Calculated properties

[optB88-vdW] MgO2Zn [P-4m2, #115]: volume = 12 Å³ per atom
[PBEsol] CuPr2S4 [I4/mmm, #139], at 2 GPa: volume = 20 Å³ per atom
[PBE+D3] zinc-blende copper monoiodide, at 4 GPa: volume = 26 Å³ per atom; vs experimental value: CuI (F-43m) at ambient pressure: volume = 29.08 Å³/atom (diffraction)
[PBEsol] CdSnP2 [R3m], -2.4% uniaxial strain along [1-100]: volume = 25 Å³ per atom